First-principles data

Q: What does DFT (LDA) give for N2TeTi2 (P-3m1, No. 164) (remark: doubtful: it includes the strain energy of another functional's geometry)?
A: The formation energy from the elements is -1.5 eV per atom.

Task: estimate the TPSS result for trirutile MgO6Ta2 ((001) plane strained biaxially by -4.5%).
Answer: harmonic mean of the directional hole effective masses 1.752 m0, strain-induced change in total energy 52.12 meV per atom and direction-averaged in-plane stress σ_ip (positive for tension) -16.27 GPa

Q: What does DFT (r2SCAN) give for BaGe4O9 (P321, No. 150) ((11-20) plane strained biaxially by -0.8%) (remark: without LO-TO splitting)?
A: The highest optical phonon frequency at Γ is 909 cm⁻¹.

Task: estimate the DFT (r2SCAN) result for GaPtTi4 (I422, No. 97).
Answer: mean atomic volume 17 Å³/atom

Q: What does SCAN give for CsF4Sb (C2, No. 5) (lattice fixed to that of CsAsF4)?
A: The electron band mass is 1.20 m0.

Task: estimate the GFN1-xTB (tight binding) result for SiC (P3m1) (-1% uniaxial strain along [1-100]).
Answer: electron band mass 0.61 m0
In experiments on unstrained SiC (phase not stated), the electron mass is 0.6 m_e (mean value).

Task: estimate the SCAN result for TiAg (P4/mmm).
Answer: mean atomic volume 17 Å³/atom
When it is measured, the volume is 17.17 Å³/atom (diffraction).

Q: What does DFT-PBEsol give for GaNbO4 (C2/m, No. 12) (remark: doubtful)?
A: The harmonic mean of the directional hole effective masses is 2.394 m0.

Task: estimate the DFT-PBEsol result for FIK (I4/mmm, No. 139).
Answer: c11 37.40 GPa, c12 4.23 GPa, c13 13.76 GPa, c33 75.03 GPa and c44 -2.24 GPa

Q: What does hybrid DFT (HSE06) give for ordered PtGe0.5Sn0.5 (Pmmn, No. 59)?
A: The N(E) within ~0.4 eV of E_F is 0.319 states/eV per atom.

Q: What does DFT (r2SCAN) give for CrMo3V8 (C2/m, No. 12) ((100) plane strained biaxially by +1.5%)?
A: The mean atomic volume is 14 Å³/atom.

Q: What does mTASK give for CsPZn (P-6m2, No. 187) (uniaxial [1-100] strain of -2.4%, laterally clamped) (remark: doubtful)?
A: The harmonic mean of the directional hole effective masses is 0.276 m0.